Simulation summary

With LDA, we obtain for 3R-MoS2 (R3m, rhombohedral) a theoretical min. direct gap of 1.846 eV. With HSE06, we obtain for Cd4ZnSTe4 (R3m) a theoretical min. direct gap of 1.171 eV. Calculations on ordered Zn0.25Cd0.75O (Pmmm, orthorhombic) with HSEsol yield a theoretical min. direct gap of 0.962 eV. Experiment gives Zn0.25Cd0.75O (alloy, Fm-3m) an optical gap of 2.8 eV. Calculations on K4TlF5 (I4, tetragonal) with HISS yield a theoretical min. direct gap of 6.181 eV. Calculations on Ga6AlP3Sb4 (R3m, rhombohedral) with HISS yield a theoretical min. direct gap of 0.242 eV. Calculations on HgZn4S5 (I-4) (+0.8% biaxial strain in the (001) plane) with LDA yield a theoretical min. direct gap of 1.194 eV. Calculations on In4Ga2P3As3 (P3m1, trigonal) (pressure: 4 GPa) with PBEsol+D3 yield a theoretical min. direct gap of 0.197 eV. Calculations on Zn3WN4 (I-42m) (-2% biaxial strain in the (100) plane) with HSE06 yield a theoretical min. direct gap of 3.443 eV. Calculations on YAlCO (P63mc) with WC yield a theoretical min. direct gap of 2.128 eV. Calculations on FrRbAg2Te2 (P-3m1, trigonal) (pressure: 4.5 GPa) with HSE06 yield a theoretical min. direct gap of 1.563 eV. Calculations on Hf3PtS3Se5 (P3m1) (+2% biaxial strain in the (0001) plane) with HSE06 yield a theoretical min. direct gap of 1.590 eV. With B3LYP, we obtain for antiperovskite Ca3NBi (pressure: 0.5 GPa) a theoretical min. direct gap of 1.584 eV.